Within PBE, Co₂In₄Y₅ in Pbam is found to have a lattice constant a of 7.982 Å, a lattice constant b of 18.00 Å and a lattice constant c of 3.585 Å.
Br₂CaH₁₂O₆ in P321 was studied in PBEsol, where its lattice constant a equals 8.002 Å, its lattice constant c equals 3.921 Å, its density equals 2.353 g/cm³, its mean distance to the nearest neighbour equals 1.183 Å, its shortest distance from Ca to its first shell of neighbours equals 2.424 Å and its longest distance from Ca to its first shell of neighbours equals 2.561 Å. Experiment gives it a = 8.164, c = 4.016 Å (single crystal, X-ray diffraction) and a density of 2.29 g/cm³ (298 K).
Within PBE, AlTb₃ in Pm3̄m (+1% uniaxial deformation along [111]) is found to have a lattice constant a of 4.752 Å, a density of 7.798 g/cm³, a mean distance to the nearest neighbour of 3.347 Å, a shortest distance from Al to its first shell of neighbours of 3.347 Å, a longest distance from Al to its first shell of neighbours of 3.372 Å and a mean transverse strain of -0.110 %.
CdHgS₂ in P3m1 (-0.75% (0001) biaxial strain) was studied in PBEsol, where its lattice constant a equals 4.119 Å, its lattice constant c equals 6.798 Å, its density equals 6.270 g/cm³, its mean distance to the nearest neighbour equals 2.528 Å, its shortest distance from Hg to its first shell of neighbours equals 2.538 Å and its longest distance from Hg to its first shell of neighbours equals 2.543 Å.
CrO₄Ta in I4₁md was studied in PBEsol, where its lattice constant a equals 6.577 Å, its lattice constant c equals 5.969 Å, its density equals 7.639 g/cm³, its mean distance to the nearest neighbour equals 1.943 Å, its shortest distance from Ta to its first shell of neighbours equals 1.928 Å and its longest distance from Ta to its first shell of neighbours equals 2.032 Å.
MgCdZn2O4 in Pm (+2% uniaxial strain along [001]) was studied in LDA, where its lattice constant a equals 5.248 Å, its lattice constant b equals 3.247 Å, its lattice constant c equals 11.72 Å, its density equals 5.512 g/cm³, its mean distance to the nearest neighbour equals 1.973 Å and its shortest distance from Cd to its first shell of neighbours equals 2.140 Å.
C₂Ge₂HfSi₃ in P3m1 (under an applied pressure of 6 GPa) was studied in PBE, where its lattice constant a equals 3.162 Å, its lattice constant c equals 13.50 Å, its density equals 6.136 g/cm³, its mean distance to the nearest neighbour equals 2.098 Å, its shortest distance from Hf to its first shell of neighbours equals 2.218 Å and its longest distance from Hf to its first shell of neighbours equals 2.218 Å.
Within PBE+U, F₅FePbRb in Imma is found to have a lattice constant a of 6.398 Å, a lattice constant b of 7.872 Å and a lattice constant c of 12.62 Å.
Within PBEsol, CoNbRu in Imma (+1% (100) biaxial strain) is found to have a lattice constant a of 4.748 Å, a lattice constant b of 5.031 Å, a lattice constant c of 6.968 Å, a density of 10.09 g/cm³, a mean distance to the nearest neighbour of 2.548 Å and a shortest distance from Co to its first shell of neighbours of 2.374 Å.
CdMnO₆Ti₂ in R3 (-0.75% (0001) biaxial strain) was studied in PBE, where its lattice constant a equals 5.186 Å, its lattice constant c equals 14.71 Å, its density equals 5.220 g/cm³, its mean distance to the nearest neighbour equals 1.941 Å, its shortest distance from Mn to its first shell of neighbours equals 2.095 Å and its longest distance from Mn to its first shell of neighbours equals 2.284 Å.
SSe₇W₄ in P3m1 (-1.2% (0001) biaxial strain) was studied in PBE+D3(BJ), where its lattice constant a equals 3.225 Å, its lattice constant c equals 25.54 Å, its density equals 9.533 g/cm³, its mean distance to the nearest neighbour equals 2.508 Å, its shortest distance from Se to its first shell of neighbours equals 2.526 Å and its longest distance from Se to its first shell of neighbours equals 2.533 Å.
Fe₄Mn in I4/mmm (+2% (001) biaxial strain) was studied in PBE (remark: doubtful), where its lattice constant a equals 2.495 Å, its lattice constant c equals 18.66 Å, its density equals 7.957 g/cm³, its mean distance to the nearest neighbour equals 2.495 Å, its shortest distance from Mn to its first shell of neighbours equals 2.495 Å and its longest distance from Mn to its first shell of neighbours equals 2.495 Å.
BaO₆Ru₂Sr in Amm2 was studied in PBEsol, where its lattice constant a equals 7.467 Å, its lattice constant b equals 3.247 Å, its lattice constant c equals 10.31 Å, its density equals 6.947 g/cm³, its mean distance to the nearest neighbour equals 2.109 Å and its shortest distance from Ba to its first shell of neighbours equals 2.651 Å.
Within PBE, TeY in P6̄m2 is found to have a lattice constant a of 4.110 Å, a lattice constant c of 4.046 Å, a density of 6.075 g/cm³, a mean distance to the nearest neighbour of 3.118 Å and a shortest distance from Y to another atom of 3.118 Å.
Within PBEsol, LiCuS2 in Pnnm (-4.5% biaxial strain in the (010) plane) is found to have a lattice constant a of 5.580 Å, a lattice constant b of 6.828 Å, a lattice constant c of 3.207 Å, a density of 3.658 g/cm³, a mean distance to the nearest neighbour of 2.292 Å and a shortest distance from S to its first shell of neighbours of 2.202 Å.
Within LDA, CdMgTe₂ in P3m1 (-3% uniaxial deformation along [112̄0]) is found to have a lattice constant a of 4.542 Å, a lattice constant c of 7.441 Å, a density of 5.008 g/cm³, a mean distance to the nearest neighbour of 2.758 Å, a shortest distance from Cd to its first shell of neighbours of 2.772 Å and a longest distance from Cd to its first shell of neighbours of 2.782 Å.
BaCo₂O₇Tb₂ in C2/m was studied in PBE+U, where its lattice constant a equals 5.552 Å, its lattice constant b equals 19.80 Å, its lattice constant c equals 5.434 Å and its β of the conventional cell equals 90.00 °.
BaCrO₅Si in C2/c was studied in PBE+U, where its lattice constant a equals 6.892 Å, its lattice constant b equals 9.190 Å, its lattice constant c equals 7.165 Å and its β of the conventional cell equals 113.5 °.
CoCrSi in Pnma was studied in PBE, where its lattice constant a equals 5.792 Å, its lattice constant b equals 3.656 Å and its lattice constant c equals 6.745 Å. Experiment gives it a = 5.772, b = 3.664, c = 6.775 Å (powder, Guinier X-ray diffraction, on the paper's own axes).
N₄Si₂Zr in R3m was studied in PBEsol, where its lattice constant a equals 5.725 Å, its density equals 4.655 g/cm³, its mean distance to the nearest neighbour equals 1.858 Å and its longest distance from N to its first shell of neighbours equals 2.147 Å.
AgLuP₂Zn in P3m1 was studied in PBEsol, where its lattice constant a equals 4.001 Å, its lattice constant c equals 6.528 Å, its density equals 7.524 g/cm³, its mean distance to the nearest neighbour equals 2.525 Å, its shortest distance from Ag to its first shell of neighbours equals 2.487 Å and its longest distance from Ag to its first shell of neighbours equals 2.850 Å.
MoN₂V in P4/mmm (under an applied pressure of 9 GPa) was studied in PBEsol, where its lattice constant a equals 2.950 Å, its lattice constant c equals 4.151 Å, its density equals 8.041 g/cm³, its mean distance to the nearest neighbour equals 2.076 Å, its shortest distance from Mo to its first shell of neighbours equals 2.076 Å and its longest distance from Mo to its first shell of neighbours equals 2.086 Å.
Within PBE, Cd2SeTe in R3m (-2% biaxial strain in the (0001) plane) is found to have a lattice constant a of 4.442 Å, a lattice constant c of 22.56 Å, a density of 5.575 g/cm³, a mean distance to the nearest neighbour of 2.713 Å, a shortest distance from Te to its first shell of neighbours of 2.803 Å and a longest distance from Te to its first shell of neighbours of 2.855 Å.
Within PBEsol, HfO₈Zr₃ in Pmm2 (+1.5% uniaxial deformation along [100]) is found to have a lattice constant a of 3.632 Å, a lattice constant b of 7.093 Å, a lattice constant c of 5.159 Å, a density of 7.247 g/cm³, a mean distance to the nearest neighbour of 2.070 Å and a shortest distance from Hf to its first shell of neighbours of 2.056 Å.